- half-Heusler YPdSb (F-43m): PET-OMAD-S+D3(BJ) (machine-learned potential) κ_l,avg (300 K) 9.636 W/mK, direction-averaged lattice contribution to the thermal conductivity at 300 K with every element isotopically pure 9.816 W/mK [experiment: thermal conductivity = 2.4 W/(m K) (300 K, lattice part)]
- IrGe (P2_13): PBEsol average volume per atom 14.4 Å3/atom [experiment: IrGe (Pnma): volume = 15.37 Å³/atom (diffraction)]